crystal; space group; case; theory; mean atomic volume [Å³/atom]; experiment
HfAu3; R-3m, No. 166; -; r2SCAN; 18.5; -
MoB3; C2/m, No. 12; -; PET-OMat-S (machine-learned potential); 8.6; -
Y4AlGaN6; C2/m; -; r2SCAN; 12.9; -
LiNiAl2; Fm-3m, No. 225; -; r2SCAN; 12.4; -
HfMoS3Te; P3m1, No. 156; -; rVV10; 21.9; -
Ag2HgSiSe4; I-42m; -; rev-vdW-DF2; 26.6; -
Hg4Se3Te; Pmm2, No. 25; -; PET-OMat-S (machine-learned potential); 32.3; -
AgAlO2; Pna2_1, No. 33; [001] axis strained uniaxially by +1.5%; PET-OMat-S (machine-learned potential); 13.2; unstrained AgAlO2 (Pna21): volume = 12.73 Å³/atom (diffraction)